First-principles data

tetragonal Hf$_{2}$TiSb (hafnium titanium antimonide) in P4/mmm, No. 123 by WC -> near-Fermi-level density of states (DOS, window half-width ≈ 0.2 eV) 1.342 states/eV per atom, Fermi velocity averaged over the Fermi surface 2.190 10⁵ m/s, spin polarization near E$_{F}$ -8.06 %, maximum local spin moment 0.177 μB
tetragonal TiVGe (titanium vanadium germanide) in P4/nmm, No. 129 by DFT-PBEsol -> orientationally averaged unscreened plasma frequency 3.823 eV, in-plane Drude plasma frequency 4.216 eV, c-axis Drude plasma frequency 2.879 eV, bulk resistivity × MFP, directional mean 13.44 10⁻¹⁶ Ω m², ρ$_{0λ}$ within the basal plane 11.59 10⁻¹⁶ Ω m², product of resistivity and electron mean free path along the c direction 19.75 10⁻¹⁶ Ω m²
trigonal Nb$_{2}$W$_{3}$Mo$_{4}$ intermetallic in P$\bar{3}$m1, No. 164, +1% biaxial strain in the (0001) plane by PET-MAD-S 1.6 (machine-learned potential) -> V/N 16.4 Å3/atom
orthorhombic ordered Ti$_{0.5}$Zr$_{0.5}$Ni in Amm2, No. 38, on the lattice of ScZrNi2 by WC -> near-Fermi-level density of states (DOS, window half-width ≈ 0.2 eV) 0.981 states/eV per atom, Fermi velocity averaged over the Fermi surface 2.420 10⁵ m/s
1T-VSe2 in P-3m1, +2% uniaxial strain along [0001], other dimensions held by HSE06+D3(BJ) -> near-Fermi-level density of states (DOS, window half-width ≈ 0.2 eV) 0.204 states/eV per atom, spin polarization near E$_{F}$ 76.67 %, maximum local spin moment 1.284 μB, total energy per atom referenced to zero strain 1.346 meV per atom, uniaxial stress (tension positive) 1.031 GPa
cubic Sr$_{2}$ScAuO$_{6}$ (strontium scandium gold oxide) in Fm$\bar{3}$m, No. 225 by vdW-DF3-opt1 -> V/N 12.9 Å3/atom
hexagonal YSH in P6$_{3}$/mmc, No. 194, +2% biaxial strain in the (11-20) plane, other dimensions held by SCAN0 -> computed minimum vertical band gap 3.917 eV, total energy per atom referenced to zero strain 7.527 meV per atom, average in-plane stress (σ$_{xx}$ + σ$_{yy}$)/2 (tensile > 0) 4.473 GPa
tetragonal TaIrNiZn intermetallic in I$\bar{4}$m2, No. 119 by DFT-PBEsol -> near-Fermi-level density of states (DOS, window half-width ≈ 0.2 eV) 0.436 states/eV per atom, Fermi velocity averaged over the Fermi surface 1.970 10⁵ m/s, Hill shear modulus 72.29 GPa, Young's modulus E in the Hill approximation 197.2 GPa, elastic tensor component C$_{11}$ 266.0 GPa, elastic tensor component C$_{12}$ 227.4 GPa
BaC2N2S2 in C2/c by DFT-PBEsol -> direction-averaged optical dielectric constant 3.440, long-wavelength index of refraction (isotropic average) 1.855
trigonal RbLiHgF$_{6}$ (rubidium lithium mercury fluoride) in P312, No. 149 by HISS (remark: doubtful: a missing or small moment may come from starting with too little spin, or none) -> near-Fermi-level density of states (DOS, window half-width ≈ 0.2 eV) 1.029 states/eV per atom
orthorhombic MnMo$_{2}$Al$_{3}$ intermetallic in Cmmm, No. 65 by DFT-PBEsol (remark: not the ground state) -> computed band gap 0.00 eV
Cd2Mg4S5O in Cm by hybrid DFT (HSE06) (remark: doubtful: it includes the strain energy of another functional's geometry) -> ΔE$_{f}$ -1.39 eV per atom
tetragonal LaRu$_{2}$Al$_{2}$B (lanthanum ruthenium aluminum boride) in P4/mmm, No. 123 by SCAN -> V/N 16.6 Å3/atom [expt.: volume 16.73 Å³/atom (295 K, diffraction)]
Pb5HgS6 in P-3m1 by DFT-PBEsol -> orientationally averaged effective hole mass (harmonic average) 0.262 m_0
hexagonal ZrHfCSe in P6$_{3}$mc, No. 186 by PET-MAD-S 1.6 (machine-learned potential) -> elastic tensor component C$_{44}$ 122.0 GPa, ν$_{VRH}$ 0.211, polycrystalline longitudinal sound velocity 5.643 km s⁻¹, polycrystalline transverse sound velocity 3.415 km s⁻¹, Debye temperature from elastic constants 444.8 K
monoclinic ordered Mo$_{0.5}$W$_{0.5}$Se$_{3}$ in C2/m, No. 12 by DFT-PBEsol -> V/N 21.5 Å3/atom
rhombohedral Ba$_{3}$Lu$_{4}$O$_{9}$ (barium lutetium oxide) in R3, No. 146 by DFT (r2SCAN) (remark: without LO-TO splitting) -> top zone-centre optical mode 685 1/cm
trigonal ordered GaP$_{0.5}$As$_{0.5}$ in P3m1, No. 156 by DFT-PBEsol -> V/N 21.3 Å3/atom
rhombohedral CIN in R3m, No. 160, at 1 GPa by HSE06+D3 -> computed minimum vertical band gap 5.737 eV
In5Ge in P2/m by DFT (LDA) -> V/N 24.1 Å3/atom
monoclinic AgCNS by DFT (LDA) -> V/N 16.2 Å3/atom [expt.: volume 18.00 Å³/atom (293 K, diffraction)]
chalcopyrite-type SnZnP$_{2}$, +2% biaxial strain in the (001) plane by hybrid DFT (HSE06) -> computed minimum vertical band gap 1.548 eV [expt.: SnZnP2 (chalcopyrite, I-42d): band gap 1.45 eV (300 K, direct, undoped)]
trigonal Mg$_{2}$SiO$_{4}$ in P$\bar{3}$m1, No. 164, +2% biaxial strain in the (0001) plane by TASK -> computed band gap 7.28 eV [expt.: unstrained Mg2SiO4 (Pnma): optical gap 8.4 eV (optical absorption and reflectivity)]
tetragonal AlGa$_{2}$Ge (aluminum gallium germanide) in P4/mmm, No. 123 by rVV10 (remark: doubtful) -> Fermi velocity averaged over the Fermi surface 11.30 10⁵ m/s